We ran HSE06 on GdSc5TeO12 in P1 and found that its maximum spin magnetic moment on a single atom is 6.905 μ_B and its mixing enthalpy with respect to R-3 Gd6TeO12 and R-3 Sc6TeO12 is 16.68 meV per atom.
We ran PBEsol on CsK2P in Fm-3m (cell parameters taken from RbK2P) and found that its computed band gap is 1.41 eV.
When Sc4Se3STe2 in C2 is calculated with PBEsol, the lowest zone-center optical phonon frequency (negative if imaginary) is 26.00 1/cm.
We ran BLYP on vanadium(IV) oxide(R) (under 2.5 GPa pressure) and found that its DOS within ~0.2 eV of EF is 0.543 states/eV per atom, its spin polarisation near the Fermi level is 97.64 % and its maximum spin magnetic moment on a single atom is 0.851 μ_B.
We ran SCAN0 on Sn2ClF5 in I4mm (cell parameters taken from Pb2ClF5) and found that its computed band gap is 5.29 eV.
We ran PBEsol on TiNb4 in R-3m and found that its D_calc is 8.051 g/cm3, its avg. NN distance rNN is 2.750 Å, its lattice parameter a is 4.648 Å, its lattice constant c is 13.88 Å and its average distance from the Nb site to its 8 nearest neighbors is 2.819 Å.
We ran HISS on ordered Sn0.4Si0.2Ge0.4 in R3m (under 6 GPa pressure) and found that its volume is 24.5 Å³ per atom.
When Pt3Pd in I4/mmm (biaxially strained by +3% in the (001) plane, cell otherwise fixed) is calculated with HSE06 (remark: without LO-TO splitting), the ω_max(Γ) is 176 1/cm.
We ran PBEsol on MoPt3 in Pm-3m (cell parameters taken from CrPt3) and found that its DOS within ~0.2 eV of EF is 1.284 states/eV per atom, its mean Fermi velocity ⟨vF⟩ is 3.165 10⁵ m/s, its spin polarisation near the Fermi level is 0.31 % and its maximum spin magnetic moment on a single atom is 0.780 μ_B.
When Co2NiSi3P6 in C2 (under 8 GPa pressure) is calculated with BEEF-vdW, the volume is 15.8 Å³ per atom.
When Mg6Se4TeS in Cm is calculated with r2SCAN, the electron band mass is 0.23 m0.
In the lab, NbSe2 (P-6m2) at ambient pressure shows a volume of 22.24 Å³/atom (diffraction). We ran SevenNet-0 (machine-learned potential) on niobium(IV) selenide in P42/mnm (under 2.5 GPa pressure) and found that its volume is 23.6 Å³ per atom.
We ran HSE06 on ZrNiAs in P63/mmc and found that its lowest zone-center optical phonon frequency (negative if imaginary) is 90.69 1/cm.
When RbSnAs in P3m1 is calculated with LDA, the stiffness matrix element C13 is 19.93 GPa, the stiffness matrix element C33 is 45.92 GPa, the stiffness matrix element C44 is 18.42 GPa, the Poisson's ratio from the Hill-averaged bulk and shear moduli is 0.271, the polycrystalline longitudinal sound velocity is 3.362 km/s and the transverse wave speed cT in a polycrystalline solid is 1.886 km/s.
When K2ZrWO6 in Fm-3m is calculated with LAK, the computed band gap is 2.36 eV.
When In0.5Ga0.5N (alloy, wurtzite, P63mc) is measured, the band gap is 1.75 eV (film, 295 K, optical absorption). When ordered In0.5Ga0.5N in P-4m2 ((100) biaxial strain, ε = +1%) is calculated with SCAN0, the computed minimum direct band gap is 2.098 eV.
We ran PBEsol on GaAl4P2N3 in C2 and found that its directional harmonic mean hole mass ⟨1/mh*⟩⁻¹ is 1.708 m0, its GH is 73.95 GPa, its VRH Young's modulus is 188.1 GPa, its highest zone-center phonon frequency of the computed cell is 639.8 1/cm, its mixing enthalpy with respect to I-4 GaAl4P5 and I-4 GaAl4N5 is 157.0 meV per atom and its Poisson's ratio from the Hill-averaged bulk and shear moduli is 0.272.
We ran r2SCAN on ScBi2SbS6 in P1 (-1.2% uniaxial strain along [001]) and found that its largest S–ligand distance in the first coordination shell is 3.240 Å and its average transverse strain is 0.366 %.
When Sr2Ag3In in Cm is calculated with r2SCAN, the D_calc is 6.384 g/cm3, the avg. NN distance rNN is 3.001 Å, the lattice parameter a is 11.15 Å, the b lattice parameter is 4.919 Å, the lattice constant c is 7.874 Å and the β angle of the conventional unit cell is 132.3 °.
When Cu2Al2SeS3 in C2 is calculated with PBEsol, the directional harmonic mean hole mass ⟨1/mh*⟩⁻¹ is 0.532 m0, the GH is 34.39 GPa, the VRH Young's modulus is 91.08 GPa, the Poisson's ratio from the Hill-averaged bulk and shear moduli is 0.324 and the polycrystalline longitudinal sound velocity is 5.796 km/s.
We ran AM05 on rocksalt zirconium(III) nitride (under +6.75% shear between [001] and [110]) (remark: without LO-TO splitting) and found that its ω_max(Γ) is 499 1/cm.
When Cs2AuF in R-3m is calculated with WC, the directional harmonic mean hole mass ⟨1/mh*⟩⁻¹ is 2.442 m0, the GH is 6.44 GPa, the VRH Young's modulus is 17.07 GPa, the stiffness matrix element C11 is 21.38 GPa and the stiffness matrix element C12 is 11.10 GPa.
We ran PBEsol+D3(BJ) on Mg2BiPO6 in Cmcm (remark: doubtful: it includes the strain energy of another functional's geometry) and found that its E_f is -2.36 eV per atom.
We ran RPA@r2SCAN on LiHfRhSn in F-43m and found that its E_f is -0.78 eV per atom.
We ran HSE06 on NiCoAl in Cmcm and found that its DOS within ~0.2 eV of EF is 0.285 states/eV per atom, its spin polarisation near the Fermi level is -6.46 % and its maximum spin magnetic moment on a single atom is 1.973 μ_B.
We ran PBEsol on Ba4N2HBr in R-3m ((0001) biaxial strain, ε = -1.5%) (remark: doubtful) and found that its direction-averaged optical dielectric constant is 6.327 and its long-wavelength refractive index n∞ averaged over polarisation directions is 2.515.
When CaSn2 in P-3m1 (+3% uniaxial deformation along [11-20]) is calculated with HISS, the strain-induced change in total energy is 4.053 meV per atom and the σ (uniaxial, tension positive) is 1.374 GPa.
When AgTl4AlSe8 in P-42m is calculated with PBEsol, the incompressibility is 27 GPa.
We ran r2SCAN on Ca4Au in Pm-3m (cell parameters taken from Ca4Ni) and found that its DOS within ~0.2 eV of EF is 0.894 states/eV per atom, its isotropically averaged Drude plasma energy is 3.444 eV and its ρ × λ (directional average) is 20.94 10⁻¹⁶ Ω m².
When Y2Au2Te in P-6m2 is calculated with r2SCAN, the E_f is -1.07 eV per atom.
We ran PBEsol on Lu3GeS2 in P-3m1 and found that its electrical resistivity at 300 K is 34.3 uOhm cm.
When MgTaN2 in P4/mmm is calculated with r2SCAN, the E_f is -1.27 eV per atom.